First-principles data

Sn2Cu3Co3 [R3m, #160] by DFT-LDA => density of states within about 0.2 eV of the Fermi level 0.877 states/eV per atom, spin polarisation near the Fermi level -44.00 %, largest spin moment on one atom 1.252 μB
ordered Mg0.5Zn0.5O [P4/mmm, #123], uniaxial [110] strain of -2.4% by GGA-PBE => mean transverse strain 0.834 %
NiRuGe [P63/mmc, #194] by GGA-PBEsol => formation energy -0.12 eV/atom
Mg2Zn3Se5 [Cm], on the lattice of Mg2Zn3S5 by LAK => computed smallest direct gap 3.183 eV
HfTiO4 [Pmn21] by vdW-DF2 (remark: doubtful) => hole mass (harmonic mean over directions) 3.986 m_e
Ge2ZrTiO6 [R3m], -2.4% uniaxial strain along [0001] by GGA-PBEsol => lattice constant a 5.660 Å, lattice constant c 13.92 Å, density 4.906 g/cm³, mean distance to the nearest neighbour 1.945 Å, shortest distance from Zr to its first shell of neighbours 1.981 Å, longest distance from Zr to its first shell of neighbours 2.218 Å
Cd3Ni4Ge3 [P2/m, #10], pressurized to 15 GPa by GGA-PBEsol => density of states within about 0.2 eV of the Fermi level 0.316 states/eV per atom
Co3Pd3FeMn [Amm2, #38] by DFT-LDA => net magnetic moment 1.48 μB/atom
open-framework Si (Si24) [Cmcm], -2.4% uniaxial strain along [010] by Tersoff (force field) => energy relative to the unstrained cell 4.751 meV/atom, uniaxial stress, positive in tension -2.827 GPa
Al2NiCo [P4/mmm, #123] by EAM (force field) => lowest optical phonon at the zone centre (negative if imaginary) 171.1 cm⁻¹
Zr2CN [Pm, #6] by GGA-PBEsol => computed band gap 0.00 eV
MgZnSe2 [Cm] by GLLB-SC => computed smallest direct gap 3.306 eV
CdSnSeTe [Pm, #6] by rVV10 => mean distance from the Cd site to its 3 nearest neighbours 2.894 Å
HfO2 [P42/nmc] by GGA-PBEsol => computed smallest direct gap 4.676 eV; vs experiment: HfO2 (monoclinic, P21/c): smallest direct gap 5.61 eV (powder, 300 K, diffuse reflectance)
AlGa2N3 [P3m1, #156], uniaxial [0001] strain of +2.4% by GGA-PBEsol => volume 11.2 Å³/atom
W3Co3C [Fd-3m] by GGA-PBE => lattice constant a 11.06 Å; vs experiment: a = 11.08 Å (E9_3)